{"formula": "SrCa2Pd3Pt6", "sg": "R-3m", "xc": "r2SCAN", "occupation n_4d per Pd atom": 9.4, "mean energy of the filled palladium 4d states measured from the Fermi level [eV]": -2.75, "occupation n_5d per Pt atom": 9.1, "mean energy of the filled platinum 5d states measured from the Fermi level [eV]": -3.18}
{"formula": "Ag₂FeGeS₄", "sg": "No. 121", "xc": "r2SCAN", "bandgap pressure coefficient αP [meV/GPa]": -11.9, "calculated slope of Eg versus the natural logarithm of volume [eV]": 0.78, "calculated hydrostatic deformation potential of the lowest direct gap (dE/d ln V) [eV]": -0.33, "volume scaling exponent of the magnetic moment": 0.14, "bulk modulus B [GPa]": 65.2}
{"formula": "BaHLi₂Sb", "sg": "No. 63", "xc": "r2SCAN", "energy spacing of the two uppermost valence bands [eV]": 0.27}
{"formula": "Au₂GaYZn₂", "sg": "No. 164", "xc": "r2SCAN", "enthalpy of formation [eV per atom]": -0.48}
{"formula": "Cu₃S₄Ti", "sg": "No. 121", "xc": "r2SCAN", "G [GPa]": 14.8, "Young modulus [GPa]": 41.9, "transverse contraction ratio": 0.42, "ρ_calc [g/cc]": 4.14, "bulk modulus B [GPa]": 85.0, "elastic anisotropy (universal index)": 0.48}
{"formula": "La2NCl3", "sg": "Ibam", "xc": "r2SCAN", "ratio of bulk to shear moduli (K/G)": 3.33, "longitudinal wave velocity [km s⁻¹]": 3.82, "transverse elastic wave velocity vt [km s⁻¹]": 1.77, "Debye velocity [km s⁻¹]": 1.99, "Debye temperature (ΘD) [K]": 204, "κ_min [W/m·K]": 0.48}
{"formula": "C₁₆H₁₆N₆O₈", "sg": "No. 5", "xc": "r2SCAN+rVV10 shifted to the HSE06 gap", "principal refractive index at 589 nm (7° from a)": 1.59, "refractive index at 589 nm for light polarized along b": 1.85, "n(589 nm) nearly ⊥ ab": 1.98}
{"formula": "Ca₅InPt₂", "sg": "No. 140", "xc": "r2SCAN", "occupation n_5d per Pt atom": 9.5, "mean energy of the filled platinum 5d states measured from the Fermi level [eV]": -3.03, "occupation n_5s per In atom": 1.7, "mean energy of the filled indium 5s states measured from the Fermi level [eV]": -5.22, "occupation n_5p per In atom": 3.6, "mean energy of the filled indium 5p states measured from the Fermi level [eV]": -1.00}
{"formula": "HfP₄Sr₂U", "sg": "No. 10", "xc": "r2SCAN", "magnetisation μ0M [T]": 0.11, "P(EF) [%]": 60}
{"formula": "CeSb₂Se₆Tl₂", "sg": "No. 12", "xc": "r2SCAN+rVV10", "occupation n_6s per Tl atom": 1.9, "band center ε_6s − E_VBM of occupied Tl states [eV]": -4.46, "occupation n_6p per Tl atom": 1.0, "occupation n_5d per Ce atom": 2.1, "occupation n_4f per Ce atom": 1.0, "band center ε_4f − E_VBM of occupied Ce states [eV]": -0.91}
{"formula": "CaCuNi", "sg": "No. 8", "xc": "r2SCAN", "Bader volume averaged over Ca sites [Å^3]": 14.4, "Bader volume averaged over Ni sites [Å^3]": 20.4, "Bader volume averaged over Cu sites [Å^3]": 19.8}
{"formula": "Ag₃Ba₄", "sg": "No. 166", "xc": "r2SCAN", "nearest-neighbour Ba–Ag distance [Å]": 3.49}
{"formula": "Ga₄SrY", "sg": "No. 119", "xc": "r2SCAN", "position of the reflectivity dip [nm]": 480, "R at the reflectance dip [%]": 42}
{"formula": "LaZr8", "sg": "I4/mmm", "xc": "r2SCAN", "g(EF) [per eV per atom]": 1.42}
{"formula": "LaScRuSi2", "sg": "I-4m2", "xc": "r2SCAN", "unscreened intraband plasma energy [eV]": 3.26, "minimum unscreened ħω_p over polarizations [eV]": 2.44, "position of the lowest plasmon resonance [eV]": 15.25, "solar absorptivity of the opaque material [%]": 48, "VLT (10 nm film) [%]": 23, "spectral extent of optical hyperbolicity [eV]": 0.00}
{"formula": "CdGe₂MgP₄", "sg": "No. 82", "xc": "r2SCAN", "CBM effective mass [mₑ]": 0.39}
{"formula": "Ga₂Mg₉Zn", "sg": "No. 123", "xc": "r2SCAN", "real part of the dielectric function at 633 nm": -29, "imaginary permittivity ε″ at 633 nm": 16}
{"formula": "AlGaTe₄Zn", "sg": "No. 82", "xc": "r2SCAN shifted to the HSE06 gap + spin-orbit coupling", "long-wavelength refractive index": 2.83, "high-frequency dielectric constant": 8.02, "refractive index at 589 nm": 3.22, "Δn (long-wavelength limit)": 0.007, "Δn at 589 nm": 0.019, "direct-transition absorption onset at α = 1 × 10⁴ cm⁻¹ [eV]": 2.35}
{"formula": "MgPdRhSb", "sg": "No. 216", "xc": "r2SCAN", "occupation n_4d per Rh atom": 8.8, "mean energy of the filled rhodium 4d states measured from the Fermi level [eV]": -2.39, "occupation n_4d per Pd atom": 9.5, "mean energy of the filled palladium 4d states measured from the Fermi level [eV]": -3.64, "occupation n_5s per Sb atom": 1.6, "mean energy of the filled antimony 5s states measured from the Fermi level [eV]": -10.74}
{"formula": "Cl₅I₂Np", "sg": "No. 2", "xc": "r2SCAN+rVV10", "average partial charge on neptunium by Bader partitioning [e]": 2.31, "average partial charge on iodine by Bader partitioning [e]": 0.31, "average partial charge on chlorine by Bader partitioning [e]": -0.59}
{"formula": "Ag2ZnF8", "sg": "P21/c", "xc": "r2SCAN", "stiffness coefficient c46 [GPa]": 1.5}
{"formula": "LiSO3F", "sg": "C2/m", "xc": "r2SCAN+rVV10", "V/N [A^3/atom]": 12.2, "expt.": "volume = 13.50 Å³/atom (diffraction)"}
{"formula": "In₅Rh₆Zr", "sg": "No. 65", "xc": "r2SCAN", "plasma energy [eV]": 3.66, "√⟨v_F²⟩ [×10⁵ m/s]": 5.39, "ρ·λ [×10⁻¹⁶ Ω m²]": 20.6, "plasma frequency along the direction where it is lowest [eV]": 2.89, "maximum plasma frequency [eV]": 4.75, "resistivity–mean free path product along the best axis [×10⁻¹⁶ Ω m²]": 11.9}
{"formula": "Ca₂Mn₂Si₄O₁₁(OH)₄·2H₂O", "sg": "No. 5", "xc": "r2SCAN+U", "occupation n_3d per Mn atom": 4.9, "band center ε_3d − E_VBM of occupied Mn states [eV]": -3.87, "occupation n_1s per H atom": 0.3, "band center ε_1s − E_VBM of occupied H states [eV]": -7.98, "occupation n_3p per Si atom": 0.9, "band center ε_3p − E_VBM of occupied Si states [eV]": -5.79}
{"formula": "IrLa₂Ni", "sg": "No. 11", "xc": "r2SCAN", "spectral extent of optical hyperbolicity [eV]": 0.00, "avg. Im ε_inter for λ from 800 to 2500 nm": 28}
{"formula": "Cu₃Sc₂Y₃", "sg": "No. 71", "xc": "r2SCAN", "enthalpy of formation [eV per atom]": -0.15}
{"formula": "C₁₃H₁₅Cl₂NO₂", "sg": "No. 2", "xc": "HSE06", "calculated band gap [eV]": 2.61}
{"formula": "GdI₆K₃", "sg": "No. 5", "xc": "r2SCAN+rVV10", "effective valence band density of states (300 K) [per cm³]": 7.8e+19, "separation of the two highest valence bands in the VBM spin channel [eV]": 0.02, "energy spacing ΔE between the α- and β-spin valence-band tops [eV]": 0.07}
{"formula": "C₈H₁₇N₃O₅", "sg": "No. 4", "xc": "r2SCAN+rVV10", "occupation n_2p per C atom": 2.6, "band center ε_2p − E_VBM of occupied C states [eV]": -4.83, "occupation n_1s per H atom": 0.6, "band center ε_1s − E_VBM of occupied H states [eV]": -5.48, "occupation n_2p per O atom": 4.8, "band center ε_2p − E_VBM of occupied O states [eV]": -2.69}
{"formula": "As₃Ca₂Pd₄", "sg": "No. 119", "xc": "r2SCAN", "interband ε2 at 0.5 eV": 31, "interband ε2 at 0.75 eV": 28, "interband ε2 at 1 eV": 27, "interband ε2 at 1.25 eV": 18, "interband ε2 at 1.5 eV": 16, "interband ε2 at 2 eV": 13}
{"formula": "AlPd₂SrZn", "sg": "No. 119", "xc": "r2SCAN", "magnitude of the Pd quadrupole coupling constant [MHz]": 73.9, "highest NQR transition frequency for Pd [MHz]": 22.2, "main component Vzz of the EFG tensor at Zn [×10²¹ V/m²]": 2.09, "η of the EFG at Zn": 0.00, "magnitude of the Zn quadrupole coupling constant [MHz]": 6.16, "highest NQR transition frequency for Zn [MHz]": 1.85}
{"formula": "TaFeRuGe", "sg": "F-43m", "xc": "r2SCAN", "plasma energy [eV]": 2.64, "√⟨v_F²⟩ [×10⁵ m/s]": 3.59, "ρ·λ [×10⁻¹⁶ Ω m²]": 26.1}